Calculated properties

Calculations on BaS2O7 (barium pyrosulfate) (space group #5) with HSE06 hybrid DFT yield a theoretical band gap of 7.03 eV.
With DFT (PBE), we obtain for Cs2Pt (space group P42/mnm) a mean atomic volume of 55.0 Å3/atom.
With r²SCAN+rVV10, we obtain for KTiBr3 (space group P63/mmc) a ΔH_f of -1.61 eV per atom.
Calculations on CrMgO4Si (space group #74) with r²SCAN+rVV10 yield a ΔH_f of -2.67 eV per atom.
In the lab, Cs2TlAgCl6 (Fm-3m) shows a band gap of 2.0 eV. Calculations on Cs2TlAgCl6 (space group Fm-3m) with r²SCAN+rVV10 yield a theoretical band gap of 0.00 eV.
Calculations on BeGeN2 (space group #29) with r2SCAN meta-GGA yield a mean atomic volume of 9.2 Å3/atom.
When PtO (P42/mmc) is measured, the formation enthalpy is -71.2 kJ/mol, or -0.369 eV/atom (298 K). Calculations on PtO (platinum monoxide) (space group #131) with r2SCAN meta-GGA yield a ΔH_f of -0.40 eV per atom.
Calculations on Au3TaSe4 (space group P-43m) with HSE06 hybrid DFT yield a theoretical E_g (direct) of 1.77 eV.
Experimentally, LiCrGe2O6 (P21/c) has a volume of 10.79 Å³/atom (295 K, diffraction). Calculations on LiCrGe2O6 (space group C2/c) with r2SCAN meta-GGA yield a mean atomic volume of 11.1 Å3/atom.
With DFT (PBE), we obtain for V3Fe3B2C (space group P-62m) a net magnetic moment μ of 0.09 Bohr magnetons per atom.
With r2SCAN meta-GGA, we obtain for ReMnB (space group P6222) a net magnetic moment μ of 0.00 Bohr magnetons per atom.
Calculations on Co2Cs2O5 (space group #64) with r2SCAN meta-GGA yield a ΔH_f of -1.33 eV per atom.
With r2SCAN meta-GGA, we obtain for B2Co2GdIr (space group #65) a theoretical band gap of 0.00 eV.
With r2SCAN meta-GGA, we obtain for Cs3NbO6 (space group #5) a ΔH_f of -1.86 eV per atom.
With r2SCAN meta-GGA, we obtain for La4CuMn3O12 (space group P-1) a mean atomic volume of 11.8 Å3/atom.
With r2SCAN meta-GGA, we obtain for double perovskite InIrO6Sr2 a mean atomic volume of 13.1 Å3/atom.
With r2SCAN meta-GGA, we obtain for GdSc2Be3Si3 (space group P-6m2) a net magnetic moment μ of 0.00 Bohr magnetons per atom.
In experiments on CsIO3 (R3m), the volume is 20.37 Å³/atom (296 K, diffraction). Calculations on CsIO3 (space group Pmn21) with r2SCAN meta-GGA yield a mean atomic volume of 20.6 Å3/atom.
Calculations on Au2BaS5Sn (space group #20) with r2SCAN meta-GGA yield a ΔH_f of -0.76 eV per atom.
With r2SCAN meta-GGA, we obtain for BaCoN (space group #63) a ΔH_f of -0.52 eV per atom.
With r²SCAN+U, we obtain for alpha-Sr2CrO4 (space group I4/mmm) a net magnetic moment μ of 0.00 Bohr magnetons per atom.
Calculations on Ga2Rh5Sn (space group #55) with r2SCAN meta-GGA yield a net magnetic moment μ of 0.00 Bohr magnetons per atom.
Calculations on ThCr2Si2-type Co2Si2Sr (space group #139) with DFT (PBE) yield a mean atomic volume of 16.6 Å3/atom.
With r²SCANh, we obtain for Li3SbS4 (lithium thioantimonate) (space group #121) a mean atomic volume of 21.7 Å3/atom.
With r2SCAN meta-GGA, we obtain for AlNiSi (space group #129) a ρ of 4.56 g/cc, a cohesive energy per atom of 4.78 eV per atom and a D(E_F) of 0.31 per eV per atom.
Calculations on As2CdRa2 (space group #72) (start: r²SCAN) with GW (G0W0@r²SCAN) yield a theoretical band gap of 1.39 eV.
Calculations on CsKRbTe3 (space group #38) with r2SCAN meta-GGA yield a ρ of 3.64 g/cc, an energy above the lowest-energy combination of other phases of 10 meV atom⁻¹ and a cohesive energy per atom of 2.55 eV per atom.
Calculations on Rb2TaIBr6 (space group Fd-3m) with r2SCAN meta-GGA yield a ΔH_f of -1.33 eV per atom.
With r²SCAN+rVV10, we obtain for KOH·H2O (space group #25) a mean atomic volume of 11.1 Å3/atom.
In experiments on ThN (Fm-3m), the formation enthalpy is -391.2 kJ/mol (298.15 K, National Bureau of Standards selected value). With r²SCANh, we obtain for rock-salt ThN (space group Fm-3m) a ΔH_f of -1.74 eV per atom.
With HSE06 hybrid DFT, we obtain for KN3 (potassium azide) (space group #10) a theoretical band gap of 4.92 eV.
Calculations on AuLi2NaO2 (space group #58) with r²SCANh yield a theoretical band gap of 3.59 eV.